Calculated properties

PBE0@PBE predicts that rhombohedral ordered Na₀.₅Li₀.₅Ta₀.₅Nb₀.₅O₃ (space group R3) (+0.5% uniaxial deformation along [11̄00]) has a computed smallest direct gap of 5.784 eV.
rigid-ion Morse (force field) gives orthorhombic ordered SrZr₀.₅Ti₀.₅O₃ (space group Amm2) (remark: doubtful; without LO-TO splitting) a highest zone-center phonon frequency of 963 cm⁻¹.
PET-OMat-S (machine-learned potential) predicts that monoclinic BC₅Hf₃Ta₃ (space group Cm) (+0.8% biaxial strain parallel to (001)) has a volume of 12 Å³ per atom.
SevenNet-0 (machine-learned potential) predicts that trigonal C₅GePb₆ (space group P3m1) has an elastic constant C11 of 105.9 GPa, an elastic constant C12 of 65.32 GPa, an elastic constant C13 of 59.60 GPa, an elastic constant C33 of 116.1 GPa and an elastic constant C44 of -2.97 GPa.
DFT (PBE) predicts that rhombohedral Li₁₆N₈OTa₂ (space group R3̄) has a formation energy of -1.0 eV per atom.
DFT (PBE) predicts that monoclinic ordered Cd₀.₅Hg₀.₅S₀.₅Te₀.₅ (space group P2) (+3% (100) biaxial strain, out-of-plane dimension fixed) (remark: doubtful) has an energy relative to the unstrained cell of 9.817 meV/atom.
DFT-LDA predicts that cubic RuSi₂ (space group Fm3̄m) has a volume of 15 Å³ per atom.
DFT (PBEsol) gives cubic potassium fluoride (space group Fm3̄m) ([001] axis strained by +2%, remaining dimensions unchanged) a static dielectric constant of 6. Experimentally, unstrained KF (NaCl type, Fm-3m) has a static permittivity of 5.5 (infrared reflectivity oscillator fit).
GFN1-xTB (tight binding) predicts that hexagonal MoS₄Zr (space group P6̄m2) (-0.8% uniaxial deformation along [0001]) (remark: doubtful: it relaxed to a cell whose proportions differ from the given one's by over 8%) has an energy relative to the unstrained cell of 0.331 meV/atom and a uniaxial stress, positive in tension of -0.618 GPa.
SevenNet-l3i5 (machine-learned potential) gives tetragonal Ge₂HfO₈Sn (space group I4̄) ([001] axis strained by +1.6%, remaining dimensions unchanged) an energy relative to the unstrained cell of 1.909 meV/atom and a uniaxial stress, positive in tension of 3.477 GPa.
PET-MAD-S 1.6 (machine-learned potential) predicts that ZrTi2NbN4 (space group Cmmm) has a bulk modulus of 242 GPa.
DFT-LDA predicts that orthorhombic NaS₃Ta (space group Amm2) has a formation energy of -1.1 eV per atom.
DFT-LDA predicts that rhombohedral GeHfN₈Si₄ (space group R3m) (-2% biaxial strain parallel to (101̄0)) has a lattice constant c of 13.78 Å, a density of 6.259 g/cm³, a mean distance to the nearest neighbour of 1.832 Å, a shortest distance from Hf to its first shell of neighbours of 2.033 Å, a longest distance from Hf to its first shell of neighbours of 2.091 Å and a strain normal to the (10-10) plane of 1.192 %.
TASK gives Co3Sn2S2 (space group R-3m) a net magnetic moment of 0.5 μB per atom. In the lab, Co3Sn2S2 (R-3m) shows a saturation moment per atom of 0.1243 μB (powder, magnetisation).
PBE+D3(BJ) gives hexagonal ordered W₀.₇₅Mo₀.₂₅S₂ (space group P6̄m2) a lattice constant a of 3.153 Å, a lattice constant c of 24.26 Å, a density of 7.188 g/cm³, a mean distance to the nearest neighbour of 2.405 Å, a shortest distance from W to its first shell of neighbours of 2.407 Å and a longest distance from W to its first shell of neighbours of 2.407 Å.
DFT (PBEsol) predicts that GeTiO4 (space group P-3m1) (+0.75% uniaxial strain along [11-20]) has a mean transverse strain of -0.296 %.
PBE+D3(BJ) predicts that trigonal Sn₂TaTe₆ (space group P3̄m1) has a density of states within about 0.2 eV of the Fermi level of 0.645 states/eV per atom.
DFT-LDA predicts that tetragonal C₈Hf₅Nb₃ (space group P4/mmm) has a density of states within about 0.4 eV of the Fermi level of 0.248 states/eV per atom.
DFT (PBEsol) gives KLaTi2O6 (space group P4/mmm) (+1.2% biaxial strain in the (001) plane) (remark: without LO-TO splitting) a highest zone-center phonon frequency of 752 cm⁻¹.
PBE+rVV10L predicts that VTaC2 (space group P2/m) has a density of states within about 0.4 eV of the Fermi level of 0.472 states/eV per atom.
HSE03 predicts that Sn2HfTiO6 (space group I4mm) has a computed smallest direct gap of 3.152 eV.
PBE0@PBE predicts that cubic CaMoO₆Sr₂ (space group Fm3̄m) (at 4.5 gigapascals) has a computed band gap of 4.6 eV. Measurements on CaMoO6Sr2 (P21/c) at ambient pressure find a band gap of 2.7 eV (powder, diffuse reflectance).
DFT (PBEsol) gives zinc-blende niobium(III) nitride a density of states within about 0.2 eV of the Fermi level of 0.685 states/eV per atom and a mean Fermi velocity of 3.788 10⁵ m/s.
r2SCAN meta-GGA predicts that 4H-Ag (space group P63/mmc) has an elastic Debye temperature of 218.3 K. Experimentally, Ag (fcc, Fm-3m) has a Debye temperature of 215 K.